First-principles data

compound  symmetry  system  method  remark  result  measured
Mg3Zn2S5  I-4m2  -  r2SCAN meta-GGA  -  calculated density 2.823 g cm⁻³; mean nearest-neighbour distance 2.389 Å; unit-cell parameter a 3.920 Å; cell parameter along the c axis 27.86 Å; average nearest-neighbor distance at the 4-coordinate S site 2.405 Å  -
aluminum antimonide (AlSb)  -  uniaxial strain ∥ [111]: -1%  r2SCAN meta-GGA  without LO-TO splitting  highest optical phonon frequency at Γ 320 cm^-1  unstrained AlSb (F-43m): highest zone-centre phonon 319 cm⁻¹ (infrared reststrahlen reflectivity)
CuZn2GaTe4  I-42m  -0.8% biaxial strain in the (100) plane  HSE06 hybrid DFT  -  calculated E_gap 1.70 eV  -
Sc3Pd2Cu  P4/mmm  -  r2SCAN meta-GGA  -  unit-cell parameter a 3.288 Å; cell parameter along the c axis 9.755 Å; calculated density 6.476 g cm⁻³; mean nearest-neighbour distance 2.827 Å  -